DFT results

crystal; space group; measured; theory; cell volume per atom [Å^3/atom]
InAs (indium monoarsenide); I4/m; InAs (F-43m): volume = 27.79 Å³/atom (diffraction); HISS; 23.2
RbCsSbF5; Amm2; -; DFT-LDA; 18.6
SiSn; R-3m; -; GFN1-xTB (tight binding); 26.5
Bi2Al5AsSe3; Pmm2; -; DFT-LDA; 26.9